DFT results

Ga$_{5}$IrNb (space group No. 123) (at 10 GPa) was studied in HSE06, where its computed electronic band gap equals 0.00 eV. Within r²SCAN+D3(BJ), Zr$_{2}$HfS$_{2}$Te$_{4}$ (space group No. 8) (-1.2% biaxial strain in the (001) plane) is found to have an electronic density of states near the Fermi level (within about 0.2 eV) of 0.181 states/eV per atom, an E$_{strain}$ of 2.878 meV/atom and an average in-plane normal stress (+ tensile, − compressive) of -1.230 GPa. LaFeO3 (space group Imma) (-1.6% biaxial strain in the (001) plane) was studied in PBEsol (remark: doubtful), where its average volume per atom equals 10.9 Å³/atom. Experimentally, unstrained LaFeO3 (Pnma) has a volume of 12.11 Å³/atom (diffraction). Within HSE06+D3(BJ), C$_{6}$H$_{2}$F$_{4}$O$_{2}$ (space group No. 14) (+2% biaxial strain in the (010) plane) is found to have a computed smallest valence-to-conduction band gap at the same k-point of 4.329 eV, an E$_{strain}$ of 0.819 meV/atom and an average in-plane normal stress (+ tensile, − compressive) of 0.590 GPa. Mo2S2SeTe (space group P3m1) was studied in r²SCAN+D3(BJ), where its effective mass of electrons equals 0.67 m_0. Within PET-OMAD-S (machine-learned potential), HgBeSiSe$_{4}$ (space group No. 82) is found to have a K$_{0}$ of 44 GPa. Within PET-OMat-S (machine-learned potential), SnRbCsI$_{6}$ (space group No. 129) is found to have an average volume per atom of 47.7 Å³/atom. Within PBEsol, Al$_{5}$GaCo$_{6}$ (space group No. 65) is found to have a minimum optical phonon frequency ω$_{min}$ at the Γ point (imaginary modes negative) of 148.2 1/cm. C$_{6}$HF$_{5}$O (space group No. 9) (-2% uniaxial strain along [100]) was studied in LDA, where its effective mass of electrons equals 0.98 m_0. alpha-MoNiO$_{4}$ (space group No. 12) (+2.4% biaxial strain in the (100) plane) was studied in r2SCAN (remark: doubtful), where its directionally averaged hole effective mass (harmonic mean) equals 4.247 m_0. Within SevenNet-0 (machine-learned potential), CoMn2NbO6 (space group P1) is found to have an average volume per atom of 11.6 Å³/atom. Within LDA, Pd$_{6}$MnHf (space group No. 123) is found to have a minimum optical phonon frequency ω$_{min}$ at the Γ point (imaginary modes negative) of 109.3 1/cm. Within r2SCAN, Zr$_{3}$Sr$_{2}$O$_{8}$ (space group No. 12) (at 12 GPa) is found to have a directionally averaged hole effective mass (harmonic mean) of 1.940 m_0. LiBa2AgP2 (space group P-6m2) was studied in SOGGA11 (remark: doubtful), where its relative permittivity ε$_{r}$ (electronic contribution, averaged over directions) equals 9.520 and its static refractive index n(0) averaged over directions equals 3.085. Within optB88-vdW, C$_{8}$H$_{28}$F$_{6}$N$_{2}$O$_{4}$V$_{2}$ (space group No. 2) (at 2 GPa) (remark: doubtful: it relaxed to a cell whose proportions differ from the given one's by over 8%) is found to have an average volume per atom of 7.7 Å³/atom. NiTaTi$_{2}$ (space group No. 123) was studied in MACE-MPA-0 (machine-learned potential) (remark: doubtful: it relaxed to a cell whose proportions differ from the given one's by over 8%), where its minimum optical phonon frequency ω$_{min}$ at the Γ point (imaginary modes negative) equals 124.3 1/cm.